{"compound": "MgZnSn4O10", "space_group": "Amm2", "system": "-1% biaxial strain in the (001) plane", "method": "LDA", "calculated lowest direct bandgap [eV]": 1.589}
{"compound": "FeCl2", "space_group": "C2/m, no. 12", "system": "constrained to the MnCl2 lattice", "method": "LDA", "total magnetic moment per atom [μB/atom]": 0.00, "experimental value": "unstrained FeCl2 (R-3m): saturation moment per atom = 1.467 μB (single crystal, in a saturating field, 4.2 K, saturation magnetisation above the metamagnetic transition)"}
{"compound": "NbTa2N3", "space_group": "Imm2, no. 44", "method": "PET-MAD-S 1.6 (machine-learned potential)", "lowest zone-center optical phonon frequency (negative if imaginary) [cm⁻¹]": 123.2}
{"compound": "In2SSe2", "space_group": "P-3m1, no. 164", "system": "ε_biax = +2% in the (0001) plane, all other strains zero", "method": "mBJ", "calculated band gap [eV]": 1.08}
{"compound": "CrPC", "space_group": "R-3m", "method": "rev-vdW-DF2", "volume [Å3/atom]": 10.9}
{"compound": "Zn3MgO4", "space_group": "P3m1, no. 156", "system": "ε_biax = +2% in the (0001) plane, all other strains zero", "method": "rigid-ion Morse (force field)", "strain energy per atom [meV per atom]": 9.192, "mean in-plane stress (negative in compression) [GPa]": 5.990}
{"compound": "Al2GaInN4", "space_group": "P-4m2, no. 115", "method": "AM05", "remark": "doubtful", "harmonic mean of the directional hole effective masses [mₑ]": 0.474}
{"compound": "Ti2GaAl", "space_group": "Cmmm", "system": "-0.75% biaxial strain in the (100) plane", "method": "PBE", "calculated band gap [eV]": 0.00}